First-principles data

Formula & Space group & Case & experiment & Method & Remark & Result \\
\hline
monoclinic Cr₂FeSe₄ & C2/m & biaxially strained by -3% in the (010) plane & - & LDA & - & longest distance from Se to its first shell of neighbours 2.491 Å; strain normal to the (010) plane 2.991 % \\
Mn3NiN & Pm-3m & - & - & SCAN & - & calculated band gap 0.00 eV \\
Cs2Pb2Br3I3 & Pmmm & - & - & PBE & - & bulk modulus 16 GPa \\
tetragonal Al₃InN₄ & I4/mmm & uniaxial strain ε = +1.2% along [001] & - & SevenNet-l3i5 (machine-learned potential) & - & energy relative to the unstrained cell 1.019 meV/atom; uniaxial stress, positive in tension 2.743 GPa \\
orthorhombic GaI₈Mg₂Tl & Cmmm & - & - & SevenNet-0 (machine-learned potential) & doubtful: it relaxed to a cell whose proportions differ from the given one's by over 8% & lowest optical phonon at the zone centre (negative if imaginary) -76.69 cm⁻¹ \\
double perovskite MgMoO₆Sr₂ & I4/m & +2.4% [100] uniaxial strain, lateral dimensions fixed & unstrained MgMoO6Sr2 (I4/m): band gap = 2.7 eV (powder, diffuse reflectance) & PBE & - & calculated smallest direct gap 2.284 eV \\
orthorhombic BaO₆PbZr₂ & Pmm2 & biaxially strained by +1% in the (001) plane & - & PW91 & - & energy relative to the unstrained cell 2.411 meV/atom; mean in-plane stress, positive in tension 2.615 GPa \\
rhombohedral GaSbTe₃ & R3m & - & - & PBE+D3 & - & density of states within about 0.2 eV of the Fermi level 0.327 states/eV per atom \\